DFT results

We ran RPBE on K2Ce(PO4)2 [I41/amd] and found that its formation energy from the elements is -2.44 eV atom⁻¹.
We ran PBE+D3 on tetragonal BiOCl and found that its mean atomic volume is 18.7 A^3/atom. In the lab, it shows a volume of 18.52 Å³/atom (diffraction).
We ran r2SCAN+rVV10 on AlV₄S₈ [F-43m] and found that its formation energy from the elements is -1.23 eV atom⁻¹.
When B2 CsBr is calculated with DFT (PBEsol), the formation energy from the elements is -1.78 eV atom⁻¹. As measured, CsBr (Pm-3m) has a formation enthalpy of -405.8 kJ/mol (298 K).